r2SCAN+rVV10 predicts that CuCrS2 (space group R3m, #160) has a m_h* along the heaviest direction of 1.38 m₀, a splitting between the top two valence bands at the VBM of 0.00 eV, a minimum interband spacing to the next-higher band over near-edge electron states of 0.48 eV and a closest approach in energy of the top valence band to the next lower band around the VBM of 0.00 eV.

r2SCAN+rVV10 with independent particles and HSE06's gap predicts that In4Te3 (space group Pnnm, #58) has a high-frequency dielectric constant ε_∞ in the independent-particle approximation of 16.33, a spread in the absorption edge across light polarizations of 0.55 eV, a maximum theoretical power conversion efficiency (PCE) of a solar absorber layer 500 nm thick of 12.6 % and an α(589 nm) of 33.86 per μm.

r2SCAN gives TlSn4SbO12 (space group P21212) an E_f of -1.62 eV/atom.

vdW-DF-cx predicts that 2H-MoTe2 has an E_f of -0.27 eV/atom. In the lab, MoTe2 (P21/m) shows a formation enthalpy of -84 kJ/mol (powder, 298.15 K, quoted from O'Hare and Hope).

r2SCAN+U predicts that NaLi3F4 (space group I4/mmm, #139) has a net magnetic moment μ of 0.00 μB per atom.

PBEsol gives LaPd2Si2 (space group I4/mmm) a crystal density of 7.60 g/cc and a total density of states (TDOS) at E_F of 0.51 per eV per atom.

r2SCAN gives Ba8Pt3As (space group P-3m1, #164) a crystal density of 5.06 g/cc, a decomposition energy (negative if stable) of 51 meV/atom, an energy of cohesion of 3.80 eV/atom and a total density of states (TDOS) at E_F of 0.68 per eV per atom.

derived from HSE06 and from r2SCAN's bands fitted to HSE06's (with spin-orbit coupling) gives antifluorite Li2S a calculated electronic band gap E_g with SOC included of 4.30 eV.

DD-r2SCANH predicts that LiAlSi2O6 (space group C2/c) has a calculated bandgap of 9.84 eV.

HSE06 predicts that Rb2UHfO6 (space group P4/mmm, #123) has a calculated bandgap of 3.38 eV.

PBE with ACBN0's U's predicts that cubic perovskite BaSnO3 has a calculated ACBN0 band gap of 3.38 eV. In the lab, BaSnO3 (Pm-3m) shows a band gap of 3.1 eV (perovskite).

r2SCAN, from the optical spectrum gives Sr2TiNbO5S (space group P4mm, #99) a Drude plasma energy ħω_p of 2.94 eV.